{"formula": "Mg2TaN3", "sg": "C2/m", "case": "Mo replacing Ta (Mo_Ta), 1-in-6 replacement", "xc": "GGA-PBEsol", "remark": "doubtful", "net spin moment of the cell [μB]": 0.427}
{"formula": "(010) B3NPAs surface", "sg": "Cm", "case": "4.4 Å thick layer", "xc": "HSE06 hybrid DFT", "ionization potential [eV]": 5.62}
{"formula": "(100) Ir3Pt surface", "sg": "I4/mmm", "case": "5.8 Å thick layer", "xc": "r2SCAN+SOC", "density of states within about 0.2 eV of the Fermi level [states/eV per atom]": 1.295}
{"formula": "RuIr2Co", "sg": "I4/mmm", "case": "(100) surface, 5.6 Å film", "xc": "HSE06 hybrid DFT", "remark": "doubtful", "density of states within about 0.2 eV of the Fermi level [states/eV per atom]": 0.610}
{"formula": "In3GaTe2Se2", "case": "nanosheet", "xc": "SCAN", "remark": "doubtful: it includes the strain energy of another functional's geometry", "energy of formation [eV per atom]": -0.48}
{"formula": "Y2Pd3AgAl4", "sg": "P-4m2", "case": "neutral Pd vacancy defect (Vac_Pd) (4-fold site), relative to the pure elements, supercell of 30 atoms", "xc": "AM05", "remark": "doubtful: it includes the strain energy of another functional's geometry", "defect formation energy [eV]": 2.42}
{"formula": "TiRu3P2", "sg": "Pmc2_1", "xc": "GGA-PBEsol", "lowest optical phonon at the zone centre (negative if imaginary) [cm⁻¹]": 97.08}
{"formula": "Ba3MgGe2", "sg": "Ibam", "xc": "HISS", "calculated smallest direct gap [eV]": 0.570, "hole mass (harmonic mean over directions) [m_e]": 0.485}
{"formula": "Zr2Ta4C5Si", "sg": "Pm", "case": "Mn replacing Ta (Mn_Ta) (6-fold site), 1-in-8 replacement", "xc": "r2SCAN meta-GGA", "substitution energy [eV]": 2.51}
{"formula": "CaLaRh2", "sg": "P4/mmm", "xc": "vdW-DF-cx", "density of states within about 0.4 eV of the Fermi level [states/eV per atom]": 0.445}
{"formula": "Ag3Cl4F2", "sg": "Imm2", "xc": "r2SCAN+D3(BJ)", "density of states within about 0.4 eV of the Fermi level [states/eV per atom]": 0.639}
{"formula": "TaPt4Zn3", "sg": "P4/mmm", "case": "neutral Pt-on-Zn antisite (Pt_Zn) (site 2 of 2), relative to the pure elements, supercell of 32 atoms", "xc": "MACE-MPA-0 (machine-learned potential)", "defect formation energy [eV]": 0.94}
{"formula": "IrPTe", "sg": "P21/c", "xc": "SevenNet-l3i5 (machine-learned potential)", "remark": "without LO-TO splitting", "top optical phonon [cm⁻¹]": 453}
{"formula": "RaGa2SiSe6", "sg": "P1", "case": "neutral Se vacancy defect (Vac_Se) (site 5 of 6), relative to the pure elements, supercell of 30 atoms", "xc": "PET-MAD-S 1.6+D3(BJ) (machine-learned potential)", "defect formation energy [eV]": 2.26}
{"formula": "chalcostibite CuSbS2", "sg": "Pnma", "case": "Li substituting for Sb, 1 in 8", "xc": "r2SCAN meta-GGA", "lattice constant a [Å]": 6.113, "lattice constant b [Å]": 3.773, "lattice constant c [Å]": 14.45, "mean distance from the doped site to its 3 nearest neighbours [Å]": 2.421, "change in volume per atom [%]": -0.746}
{"formula": "Sr3NBi", "sg": "Pm-3m", "case": "Ge substituting for N, 1 in 7", "xc": "HSE06 hybrid DFT", "remark": "doubtful", "net spin moment of the cell [μB]": 0.500, "largest spin moment on one atom [μB]": 0.218}
{"formula": "(001) MnP-type nickel monosilicide surface", "sg": "Pnma", "case": "11.0 Å thick layer", "xc": "GGA-PBEsol", "density of states within about 0.2 eV of the Fermi level [states/eV per atom]": 0.387}
{"formula": "Cu4InSb", "sg": "F-43m", "xc": "PET-MAD-S 1.6 (machine-learned potential)", "energy of formation [eV per atom]": 0.10}
{"formula": "3R-cuprous ferrite", "observed": "ordered moment = 4.4 μB (for Fe, by neutron diffraction)", "xc": "MS0", "density of states within about 0.4 eV of the Fermi level [states/eV per atom]": 0.216, "spin polarisation near the Fermi level [%]": -17.51, "largest spin moment on one atom [μB]": 4.131}
{"formula": "Pt2Au2Cu3", "sg": "P-1", "case": "Zn replacing Au (Zn_Au), 1-in-8 replacement", "xc": "HSE06 hybrid DFT", "density of states within about 0.4 eV of the Fermi level [states/eV per atom]": 0.277}
{"formula": "SrHg3", "sg": "P6_3/mmc", "xc": "r2SCAN meta-GGA", "energy of formation [eV per atom]": -0.47}
{"formula": "uranium disilicide (USi2)", "sg": "I4_1/amd", "case": "(100)-oriented surface, 5.8 Å thick layer", "observed": "USi2 (phase not stated): work function = 3 eV (thermionic emission)", "xc": "optB86b-vdW", "work function [eV]": 3.89}
{"formula": "CaLa2SbN", "sg": "P4/mmm", "case": "neutral La-on-Ca antisite (La_Ca), 40-site supercell", "xc": "r2SCAN+SOC", "density of states within about 0.4 eV of the Fermi level [states/eV per atom]": 0.616}
{"formula": "VW", "case": "(100) film, about 8 Å thick, with Ti for the outermost V", "xc": "r2SCAN meta-GGA", "work function [eV]": 3.92}
{"formula": "WRu3Si2", "sg": "P4/mmm", "xc": "HISS", "bulk modulus [GPa]": 336}
{"formula": "YGaI4", "sg": "C2/m", "case": "nanosheet, 2 layers thick", "xc": "rVV10", "calculated band gap [eV]": 1.32}
{"formula": "Ti3Se3S2Te", "sg": "Cm", "xc": "r2SCAN+rVV10", "density of states within about 0.4 eV of the Fermi level [states/eV per atom]": 0.331}
{"formula": "K2HF", "sg": "R-3m", "case": "(10-10) surface, 6.7 Å film", "xc": "r2SCAN meta-GGA", "calculated smallest direct gap [eV]": 2.291}
{"formula": "CaLaCo4Ge4", "sg": "P4/mmm", "xc": "r2SCAN+rVV10", "remark": "doubtful: it includes the strain energy of another functional's geometry", "energy of formation [eV per atom]": -0.47}
{"formula": "tantalum diarsenide (TaAs2)", "sg": "I4/mmm", "case": "(001)-oriented surface, 8.5 Å thick layer", "xc": "r2SCAN+SOC", "work function [eV]": 4.90}
{"formula": "(100) LaZr2Ga2 surface", "sg": "I4/mmm", "case": "6.4 Å thick layer", "xc": "r2SCAN+SOC", "work function [eV]": 3.34}
{"formula": "Pd2Ni2AgIn5", "sg": "P3m1", "xc": "r2SCAN meta-GGA", "lattice constant a [Å]": 4.435, "lattice constant c [Å]": 10.88, "density [g/cm³]": 9.068, "mean distance to the nearest neighbour [Å]": 2.664, "shortest distance between two atoms [Å]": 2.612}